Q: What does DFT-r2SCAN give for the (001) face of zabuyelite (lithium carbonate) (8.4 Å thick film)?
A: The calculated band-gap energy is 5.83 eV.
Experimentally, bulk Li2CO3 (C2/c) has an optical gap of 7.5 eV (roughly, between 7.1 and 7.6 eV by the onset's assumed shape, at 295 K, by reflection electron energy loss spectroscopy).

Task: estimate the SCAN result for a (010) thin film of titanium monosilicide (approx. thickness 8 Å, Ta instead of the outermost Ti).
Answer: calculated band-gap energy 0.00 eV

Task: estimate the DFT-PBEsol result for hexagonal cesium graphite(10-10) surface in P6/mmm (12.9 Å thick film).
Answer: calculated band-gap energy 0.00 eV
In the lab, bulk CsC8 (phase not stated) shows a band gap of 0 eV (a metal, no gap).

Task: estimate the DFT-PBEsol result for hexagonal Th-Al compound ThAl2 in P6/mmm.
Answer: calculated band-gap energy 0.00 eV

Task: estimate the DFT-HSE06 result for monoclinic hafnium titanate in P2/c.
Answer: calculated band-gap energy 4.75 eV
When HfTiO4 (orthorhombic, Pbcn) is measured, the optical gap is 3.42 eV (film, annealed, indirect allowed transition, XPS Hf:Ti 0.38:0.62, optical absorption).

Task: estimate the DFT-r2SCAN result for cubic tin(110) surface in Fm-3m (6.8 Å thick film).
Answer: calculated band-gap energy 0.00 eV
When bulk Sn (α (gray tin)) is measured, the band gap is 0.0 eV.

Task: estimate the DFT-PBE result for orthorhombic PtNiGeSi(010) surface in Pmc2_1 (12.0 Å thick film).
Answer: calculated band-gap energy 0.00 eV

Q: What does DFT-PBEsol give for orthorhombic lithium palladium oxide Li2PdO2(010) surface in Immm (3.8 Å thick film)?
A: The calculated band-gap energy is 1.34 eV.